Simulation summary

CaRh2Ge2 (I4/mmm) / RPBE / cell parameter a 4.2128 Å / lattice parameter c 10.5788 Å
Pd3In (Pm-3m) / RPBE / cell parameter a 4.077 Å
polar orthorhombic (Pca21) Hf0.5Zr0.5O2 with Sb on 12.5% of the cation sites and compensating vacancies on 3.12% of the O sites, stress-free, one quasi-random Hf14Zr14Sb4O62 cell / r2SCAN (remark: not checked against measurements) / a-axis lattice constant 5.345 Å / b lattice parameter 5.085 Å / lattice constant c 5.112 Å
AlN:Zn,Mo (12.5 and 4.17 cat%, respectively), layered hexagonal structure with the layers fixed flat, stress-free, one quasi-random Al40Zn6Mo2N48 cell / r2SCAN (remark: not checked against measurements) / a-axis lattice constant 3.312 Å / lattice constant c 4.261 Å
Ca-substituted polar orthorhombic Hf0.5Zr0.5O2 with Ca on 3.12% of cation sites and 1.56% of the O sites vacant to compensate it, (001) film at -1% biaxial strain, one quasi-random Zr16Hf15CaO63 cell / LDA (remark: not checked against measurements) / a-axis lattice constant 5.147 Å / b lattice parameter 4.951 Å / lattice constant c 5.071 Å
AlN:Zn,Ta (25 and 12.5 cat%, respectively), layered hexagonal structure with the layers fixed flat, stress-free, one quasi-random Al30Zn12Ta6N48 cell / PBEsol (remark: not checked against measurements) / a-axis lattice constant 3.361 Å / lattice constant c 4.344 Å
L21 Au2ZrIn / PBEsol / cell parameter a 6.719 Å; vs measured: a = 6.73 Å (diffraction)
zinc blende ZnO co-doped with 8.33% Li and 8.33% In on the cation sites, stress-free, one quasi-random Zn40Li4In4O48 cell / r2SCAN (remark: not checked against measurements) / a-axis lattice constant 4.577 Å
cadmium-doped ZnO, rocksalt phase, doping level 8.33% of cation sites, stress-free, one quasi-random Zn44Cd4O48 cell / r2SCAN (remark: not checked against measurements) / a-axis lattice constant 4.309 Å
Ruddlesden-Popper phase Sr4Zr3O10, stress-free, space group P21/c, the ideal Ruddlesden-Popper cell's axes a ≤ b / PBEsol (remark: the Ruddlesden-Popper cell can't hold tilts that may lower it) / a-axis lattice constant 4.100 Å / b-axis lattice constant 4.100 Å / lattice parameter c 28.967 Å / cell volume per formula unit 243.49 Å^3
ZrO2 (polar orthorhombic, No. 29) doped with Gd on 12.5% of cation sites and F on 6.25% of anion sites, stress-free, one quasi-random Zr28Gd4O60F4 cell / PBEsol (remark: not checked against measurements) / a-axis lattice constant 5.293 Å / b lattice parameter 5.100 Å / lattice constant c 5.137 Å
GaN:Lu (16.7 cat%), layered hexagonal structure with the layers fixed flat, clamped to the wurtzite phase's (0001) plane at +1% biaxial strain, one quasi-random Ga40Lu8N48 cell / r2SCAN+rVV10 (remark: not checked against measurements) / a-axis lattice constant 3.298 Å / lattice constant c 4.937 Å